Calculated properties

BaSr5Si2O10 in Fmm2 (-1.2% biaxial strain in the (001) plane) was studied in DFT-LDA, where its calculated band gap equals 3.50 eV.

ordered CaHf0.5Zr0.5Sb0.5P1.5 in Pm ((001) biaxial strain, ε = -1%) was studied in HSE03+SOC, where its calculated band gap equals 0.00 eV.

Within HISS, the strontium calcium oxide SrCa5O6 in C2/m ((001) biaxial strain, ε = -1.5%) is found to have a calculated band gap of 6.02 eV.

Within HSE06+D3, α-N in Pa-3 (at 1.5 GPa) is found to have a calculated band gap of 9.20 eV. Experiment gives N2 (Pa-3) an optical gap of 8.5 eV (film, 6 K, VUV absorption).

Within HSE, RbTlIn2Cl4 in P2/m (+2.4% biaxial strain in the (010) plane) is found to have a calculated band gap of 2.88 eV.

HfNbSnC in P-3m1 was studied in HISS, where its calculated band gap equals 0.00 eV.

Within HSE, the barium aluminum bismuth oxide Ba2AlBiO6 in Fm-3m is found to have a calculated band gap of 1.39 eV.

the Ni-Sn compound Ni8Sn in I4/mmm ((001) biaxial strain, ε = +3%) was studied in r²SCAN, where its calculated band gap equals 0.00 eV.

Ti3NbRu4 in Pmmm was studied in GGA-PBEsol, where its calculated band gap equals 0.00 eV.

Y2OS2 in Cmc21 was studied in rVV10, where its calculated band gap equals 2.25 eV.

Within HSE, the aluminum tantalum carbide Al2TaC3 in P-3m1 is found to have a calculated band gap of 0.00 eV.

Within HSE, Li2TlGaS4 in I-4 is found to have a calculated band gap of 2.82 eV.

SiC (silicon carbide) in Cmmm (+2.25% [010]/[100] shear strain) was studied in PBEsol+D3, where its calculated band gap equals 0.00 eV. Experimentally, unstrained SiC (6H, P63mc) has a band gap of 3.0 eV (indirect).

the gold indium antimonide Au2In2Sb in P-3m1 (uniaxial [11-20] strain of -4.5%, laterally clamped) was studied in r²SCAN, where its calculated band gap equals 0.00 eV.

Within r²SCAN+SOC, VLi3S3Se in R3m is found to have a calculated band gap of 2.01 eV.

the Zr-Ti-Co-Pd compound ZrTiCoPd in P4mm was studied in HSE, where its calculated band gap equals 0.00 eV.

Within r²SCAN+rVV10+SOC, ordered Cd0.75Hg0.25S0.5Te0.5 in P3m1 is found to have a calculated band gap of 0.00 eV.

Within DD-r²SCANH, zinc-blende Si0.5Ge0.5 in F-43m (uniaxial [110] strain of +0.75%) is found to have a calculated band gap of 1.04 eV. Experimentally, Si0.5Ge0.5 (alloy, amorphous) has an optical gap of 1.43 eV (film, hydrogenated a-Si,Ge:H, about 50 at.% Ge, magnetron sputtered, Tauc plot).

Ag3NaRb2Cs2S4 in Fmm2 (lattice fixed to that of Cs2Rb2K3NaS4) was studied in HSEsol, where its calculated band gap equals 1.64 eV.

Ti3Mo3Al2 in Pmm2 was studied in HSE, where its calculated band gap equals 0.00 eV.

the Ag-Cu-Al compound AgCuAl2 in Cmme (lattice fixed to that of IrCuAl2) was studied in HSE, where its calculated band gap equals 0.00 eV.

Within HSEsol, Zr5RuAl4 in P4/mmm is found to have a calculated band gap of 0.00 eV.

Within BEEF-vdW, the rubidium scandium oxide RbScO2 in P63/mmc is found to have a calculated band gap of 3.58 eV.

Within HSEsol+SOC, the sodium indium sulfide NaInS2 in I-42d is found to have a calculated band gap of 3.04 eV. As measured, NaInS2 (R-3m) has a band gap of 2.3 eV.